Formula	Symmetry	experiment	Method	Remark	Theoretical E_gap [eV]
PN₄H₈I	P4/nbm, #125	-	HSE	-	5.21
CsAgCu2Br4	I222	-	HSE	-	3.33
KMnAs	P4/nmm, #129	-	HSE	-	1.87
AgNO3	Pbca	-	HSE	-	3.78
SrMn₃(PO₄)₃	Imma, #74	-	HSE	-	1.68
LiOsO₄	P2/c, #13	-	HSE	-	0.00
MnSbO₂At	P2₁/m, #11	-	r2SCAN+rVV10	-	1.63
CuMnOSe	P4/nmm, #129	-	HSE	-	1.48
PbGa₂I₂Br₂	C2/m, #12	-	HSE	-	2.76
CsRb₂Cu₂Cl₆	C2/m, #12	-	HSE	-	0.08
Rb₂PbPuSe₄	P2/m, #10	-	HSE	-	0.75
Pd₂Pt₂Sn	C2/m, #12	-	HSE	-	0.00
ZrFeIrAl	F4̄3m, #216	-	HSE	-	1.62
In₅Sn₂Bi₄	P2/m, #10	-	r2SCAN+rVV10	-	0.00
Zn4MnSe5	R3m	-	HSE	-	2.49
MgSnTeO₆	P3̄1c, #163	-	HSE	-	4.11
VO₂	P1̄, #2	band gap = 0.6 eV (infrared micro-reflectance and micro-ellipsometry)	HSE	-	2.41
Dy5Rh2O12	C2/m	-	r²SCAN	4f levels left out	0.00
alpha-Sr₂VO₄	-	Sr2VO4 (I4/mmm): band gap = 0.2 eV (film, optical conductivity)	GW (G₀W₀@r2SCAN)	-	1.36
NiMn₃O₈	R3̄m, #166	-	HSE	-	2.52
K₂CePaS₄	P2/m, #10	-	HSE	-	0.00
PdTe2	Pnnm	PdTe2 (C6, P-3m1): band gap = 0 eV (a metal, no gap)	HSE	-	0.00
Y₃Co	Pnma, #62	band gap = 0 eV (a metal, no gap)	r²SCAN	-	0.00
Li₂La₂O₂TeSe	P4mm, #99	-	HSE	-	3.04